Computed values

orthorhombic Al₅As₂PSb₂ in Imm2, no. 44 was studied in HSE06, where its calculated band gap equals 1.60 eV.
As measured, Be3N2 (Ia-3) has a band gap of 3.8 eV (film, ellipsometry). Be3N2 in P63/mmc was studied in SCAN, where its calculated band gap equals 4.01 eV.
Within GW (G0W0 from PBEsol), trigonal Na₆OTe₂ in P3̄m1, no. 164 is found to have a calculated band gap of 2.60 eV.
Within LC-ωPBE, trigonal Al₃PSb₂ in P3m1, no. 156 (under uniaxial strain of +1.6% in the [0001] direction) is found to have a calculated band gap of 5.41 eV.
Within HSE12, rhombohedral Ge₂La₂Se in R3̄m, no. 166 (+1.5% shear deformation between [0001] and [112̄0]) is found to have a calculated band gap of 0.00 eV.
Within r2SCAN+D3(BJ)-ATM, V5Mo in P-3m1 (+2.4% biaxial strain in the (0001) plane, other dimensions held) is found to have a calculated band gap of 0.00 eV.
tetragonal AgCl₄Cs₅ in I4/mmm, no. 139 (+1.6% axial strain along [001] at fixed cross-section) was studied in r2SCAN+SOC, where its calculated band gap equals 1.69 eV.
cubic AlGa₃Sb₄ in P4̄3m, no. 215 (pressure: 2 GPa) was studied in HSE06, where its calculated band gap equals 1.12 eV.
Within M05, monoclinic Bi₂Ca₂O₇ in C2/m, no. 12 (fixed Ca₂V₂O₇ cell) is found to have a calculated band gap of 3.34 eV.
Within r2SCAN, tetragonal CGe₂Si in P4̄m2, no. 115 (pressure: 12 GPa) is found to have a calculated band gap of 0.00 eV.
In the lab, Bi2OS2 (P4/nmm) shows a band gap of 0.99 eV (tetragonal layered, CeOBiS2 type, powder, diffuse reflectance). tetragonal Bi₂OS₂ in P4/nmm, no. 129 was studied in rVV10, where its calculated band gap equals 0.93 eV.
tetragonal Ge₃Ni₂Ta in P4/mmm, no. 123 was studied in HSE06, where its calculated band gap equals 0.00 eV.
Measurements on LiPZn (F-43m) find a band gap of 2.04 eV (optical measurement at room temperature). Nowotny–Juza LiPZn was studied in GW (G0W0 from PBE), where its calculated band gap equals 1.78 eV.
Within r2SCAN, trigonal Hg₄Se₃Te in P3m1, no. 156 (fixed Cd₄Se₃Te cell) is found to have a calculated band gap of 0.00 eV.
tetragonal GeO₄Si in I4₁md, no. 109 (under uniaxial strain of -2% in the [110] direction) was studied in evGW@r2SCAN, where its calculated band gap equals 6.82 eV.
Within LDA, MgRhCu2 in I-4m2 (on the lattice of MgAgCu2) is found to have a calculated band gap of 0.00 eV.
In experiments on Al2Ru (Fddd), the band gap is 0.3 eV (polycrystal, 95% dense, Arrhenius fit of resistivity above 500 K). TiSi2-type Al₂Ru was studied in PBEsol (remark: doubtful: the gap is so narrow that the bands may be crossed or inverted), where its calculated band gap equals 0.08 eV.
Within WC, rhombohedral BaI₆KRbSr in R3, no. 146 is found to have a calculated band gap of 4.09 eV.
Ti2Pt2GeC in R3m was studied in B3LYP, where its calculated band gap equals 1.71 eV.
Within HSE06, tetragonal AlBLi₂S₄ in I4̄, no. 82 is found to have a calculated band gap of 4.06 eV.
Within HISS, rhombohedral Mg₂Pb₃S₃Se₂ in R3̄m, no. 166 is found to have a calculated band gap of 1.21 eV.
Within PBEsol, orthorhombic Ge₂SiSn in Fmm2, no. 42 (+4.5% biaxial strain parallel to (010), zero out-of-plane strain) is found to have a calculated band gap of 0.00 eV.
Within WC, monoclinic Li₂LuSe₄Y in P2/m, no. 10 (fixed Li₂LaYSe₄ cell) is found to have a calculated band gap of 1.54 eV.
Experiment gives Nb2O7Sr2 (layered perovskite, Cmc21) a band gap of 4.0 eV. Within DSH, monoclinic Nb₂O₇Sr₂ in C2/m, no. 12 is found to have a calculated band gap of 7.62 eV.